DFT results

monoclinic CCl3F3Si (space group C2/m), at a pressure of 2 GPa
functional: BEEF-vdW
directionally averaged hole effective mass (harmonic mean): 2.524 m₀

tetragonal CrNi2O8Zn5 (space group P4/mmm)
functional: SevenNet-0 (machine-learned potential)
cell volume per atom: 10.1 Å³/atom

hexagonal SnTi (space group P6_3/mmc)
functional: DFT (LDA)
density of states N(E) averaged over approximately EF ± 0.2 eV: 0.446 states/eV per atom

triclinic C10H6S2 (space group P-1), at a pressure of 1.5 GPa
functional: PET-OMat-S+D3(BJ) (machine-learned potential)
cell volume per atom: 10.2 Å³/atom
observed: C10H6S2 (P-1) at ambient pressure: volume 11.80 Å³/atom (298 K, diffraction)

trigonal Ge2LaPt2Ti (space group P-3m1)
functional: BLYP
density of states N(E) averaged over approximately EF ± 0.2 eV: 0.680 states/eV per atom

orthorhombic BTe (space group Fmm2), +3.38% [010]/[100] shear strain
functional: TASK
remark: doubtful
directionally averaged hole effective mass (harmonic mean): 0.261 m₀

Ca2Hg3Cu2 (space group C2/m)
functional: AM05
remark: doubtful: it includes the strain energy of another functional's geometry
ΔHf: -0.41 eV/atom

orthorhombic Ca3CrN3 (space group Cmcm), cell parameters taken from Ca3TiN3
functional: SCAN+rVV10
density of states N(E) averaged over approximately EF ± 0.4 eV: 0.185 states/eV per atom
degree of spin polarisation around EF: 56.22 %
largest atomic spin magnetic moment: 0.884 μB

hexagonal MoS2 (moly disulfide) (space group P-6m2), at a pressure of 2 GPa
functional: AK13
electron effective mass: 0.74 m₀
observed: MoS2 (P63/mmc): electron mass 0.85 m_e (approximate, electron-doped surface layer, density of order 1e13 cm-2, ARPES)

Ba3FeSn2O9 (space group P-3m1)
functional: DFT-PBEsol
density of states N(E) averaged over approximately EF ± 0.4 eV: 0.171 states/eV per atom
degree of spin polarisation around EF: 8.97 %
largest atomic spin magnetic moment: 3.164 μB

monoclinic C16F8I2 (space group P2_1/c)
functional: rVV10
computed energy gap: 2.05 eV

rhombohedral Cl6FeTl (space group R-3)
functional: DFT-r2SCAN
cell volume per atom: 23.8 Å³/atom